Simulation summary

According to N12, MgCd3Hg2Se6 (P3m1, trigonal) has an elastic constant C44 of 13.38 GPa, a Poisson's ratio (Hill average) of 0.353, a longitudinal speed of sound in a polycrystal of 3.356 km/s, a transverse speed of sound in a polycrystal of 1.601 km/s and an elastic Debye temperature of 175.7 K.

According to GGA-PBEsol, LuScGe2 (Amm2, orthorhombic) has a lowest optical phonon at the zone centre (negative if imaginary) of 101.9 cm⁻¹, an electron-phonon coupling constant λ of 0.264 and an electrons' mean free path at 300 K of 8.542 nm.

According to MACE-MPA-0 (machine-learned potential), LiNbO3-type MgTiO3 (R3c, rhombohedral) (+2% (10-10) biaxial strain) has a volume of 10.9 Å³/atom. When unstrained MgTiO3 (R-3) is measured, the volume is 10.25 Å³/atom (diffraction).

At the HSE06 level, Mg2NiN2 (C2/m, monoclinic) (remark: doubtful) shows a calculated band gap of 0.94 eV.

According to BLYP, TiZr2Si2 (P4/mbm) has a density of states within about 0.2 eV of the Fermi level of 1.061 states/eV per atom.

At the vdW-DF-C09 level, Hf3S5Te (P31m, trigonal) shows a hole mass (harmonic mean over directions) of 0.498 m_e.

According to GGA-PBEsol, Ba4SeTe3 (Pmmm, orthorhombic) (under 6 GPa pressure) (remark: without LO-TO splitting) has a highest zone-center phonon of 148 cm-1.

According to r²SCAN0, MgSc2HfO6 (R3) has a volume of 11.4 Å³/atom.

At the LDA level, Cu2ZnSiO4 (C2/m, monoclinic) shows a volume of 10.1 Å³/atom.

According to r²SCAN, TiPdGe (F-43m) (-0.75% biaxial strain in the (110) plane) has a volume of 17.2 Å³/atom. Experiment gives unstrained TiPdGe (P-62m) a volume of 15.52 Å³/atom (293 K, diffraction).

At the GGA-PBEsol level, BaCuInSn (R3m, rhombohedral) shows a volume of 27.8 Å³/atom.

According to HSE06, W2IrNi (Pmm2, orthorhombic) (ε_[100] = +1.5%, uniaxial) has a calculated band gap of 0.00 eV.

At the PBEsol+DMFT level, CaMn2P2 (P-3m1, trigonal) shows a largest lasting moment of a d shell in the paramagnet of 1.709 μB, a largest instantaneous moment of a d shell of 2.513 μB and a mass enhancement of the quasiparticles of 3.547.

At the HSE06 level, anatase-type ZrO2 shows a lattice constant a of 4.002 Å, a lattice constant c of 10.69 Å, a density of 4.782 g/cm³, a mean distance to the nearest neighbour of 2.069 Å, a shortest distance from O to its first shell of neighbours of 2.069 Å and a longest distance from O to its first shell of neighbours of 2.146 Å. Experimentally, ZrO2 (phase not stated) has a density of 5.9 g/cm³ (ceramic, printed as specific gravity).

At the r²SCAN level, TaWMo4 (Cmmm) (remark: without LO-TO splitting) shows a highest zone-center phonon of 284 cm-1.

At the r²SCAN level, Mo2IrSi3 (P4/mmm, tetragonal) shows a volume of 13.5 Å³/atom.

At the r²SCAN level, CaNi (P63/mmc, hexagonal) shows a formation energy of -0.01 eV/atom.

According to SevenNet-l3i5 (machine-learned potential), YScZnIn (F-43m, cubic) has a formation energy of -0.41 eV/atom.

At the LDA level, CsSrSb (P4/nmm) shows a volume of 43.7 Å³/atom.

At the GGA-PBEsol level, SrGaB2O6 (R-3, rhombohedral) (-1% (0001) biaxial strain) shows a volume of 11.2 Å³/atom.

According to HSE06, Nb4Cu (Fmmm, orthorhombic) (lattice parameters set to Nb4Au values) has a calculated band gap of 0.00 eV.

At the PBEsol+SOC level, Co3CdN (Pm-3m) shows a density of states within about 0.2 eV of the Fermi level of 1.048 states/eV per atom, a largest spin moment on one atom of 1.051 μB and a largest orbital moment on one atom, in size of 0.083 μB.

At the optB88-vdW level, Pb5S3Se2 (R-3m) shows a volume of 29.2 Å³/atom.

According to MACE-MPA-0 (machine-learned potential), Hf2W (I4/mmm, tetragonal) has a volume of 20.3 Å³/atom.